Computed values

Within r2SCAN+rVV10, from the optical spectrum, rhombohedral Na8OF3 [No. 166] is found to have a plasma energy of the free electrons of 3.20 eV.

orthorhombic Na3Pd4As4 [No. 47] was studied in r2SCAN, from the optical spectrum, where its plasma energy of the free electrons equals 3.56 eV.

tetragonal TiIrSn4 [No. 125] (wavelength: 633, thickness: 10) was studied in PBEsol, from the optical spectrum, where its plasma energy of the free electrons equals 2.85 eV.

CaCd3 [Pm-3m] (wavelength: 532, thickness: 10) was studied in PBEsol, from the optical spectrum, where its plasma energy of the free electrons equals 7.47 eV.

Within r2SCAN, from the optical spectrum, hexagonal Zr5Al3 [No. 193] is found to have a plasma energy of the free electrons of 2.74 eV.

tetragonal MgIn2Te [No. 123] was studied in r2SCAN+rVV10, from the optical spectrum, where its plasma energy of the free electrons equals 5.54 eV.

tetragonal CaPt2Si2 [No. 139] was studied in r2SCAN, from the optical spectrum, where its plasma energy of the free electrons equals 5.44 eV.

orthorhombic Lu2YS4 [No. 65] was studied in r2SCAN, from the optical spectrum, where its plasma energy of the free electrons equals 3.93 eV.

orthorhombic ScZr2CTe [No. 63] was studied in r2SCAN, from the optical spectrum, where its plasma energy of the free electrons equals 2.79 eV.

merenskyite (palladium ditelluride) was studied in r2SCAN, from the optical spectrum, where its plasma energy of the free electrons equals 5.64 eV. In the lab, it shows a plasma energy of 4.5 eV (in the basal plane, 10 K, infrared reflectivity).

tetragonal KNb2O5 [No. 141] (wavelength: 633, thickness: 10) was studied in PBEsol, from the optical spectrum, where its plasma energy of the free electrons equals 3.18 eV.

orthorhombic MgHg2Cd3Zn2 [No. 38] was studied in r2SCAN, from the optical spectrum, where its plasma energy of the free electrons equals 7.39 eV.

Within r2SCAN+rVV10, from the optical spectrum, trigonal NaTi2CO2 [No. 164] is found to have a plasma energy of the free electrons of 4.03 eV.

Within r2SCAN+rVV10, from the optical spectrum, rhombohedral SrAs [No. 166] (wavelength: 633, thickness: 10) is found to have a plasma energy of the free electrons of 1.13 eV.

tetragonal ordered Ba0.5Sr0.5Tl3 [No. 123] was studied in r2SCAN, from the optical spectrum, where its plasma energy of the free electrons equals 6.24 eV.

Within r2SCAN+rVV10, from the optical spectrum, trigonal CaZnI [No. 164] is found to have a plasma energy of the free electrons of 3.57 eV.

tetragonal CsPt4Ge4 [No. 87] was studied in r2SCAN, from the optical spectrum, where its plasma energy of the free electrons equals 2.86 eV.

Within r2SCAN, from the optical spectrum, tetragonal SrHgTl2 [No. 123] is found to have a plasma energy of the free electrons of 6.96 eV.

orthorhombic ZrCrB4 [No. 65] (wavelength: 633, thickness: 10) was studied in r2SCAN, from the optical spectrum, where its plasma energy of the free electrons equals 3.06 eV.

Within r2SCAN, from the optical spectrum, tetragonal SrMgSbAs [No. 129] is found to have a plasma energy of the free electrons of 4.54 eV.

Within r2SCAN+rVV10, from the optical spectrum, tetragonal NaAg6Te4 [No. 139] is found to have a plasma energy of the free electrons of 2.49 eV.

cubic Rh2HfAl [No. 225] was studied in r2SCAN, from the optical spectrum, where its plasma energy of the free electrons equals 4.67 eV.

Within r2SCAN, from the optical spectrum, orthorhombic SrNiIn2 [No. 63] is found to have a plasma energy of the free electrons of 4.11 eV.

Within r2SCAN, from the optical spectrum, cubic LiMg2Pd [No. 225] is found to have a plasma energy of the free electrons of 7.28 eV.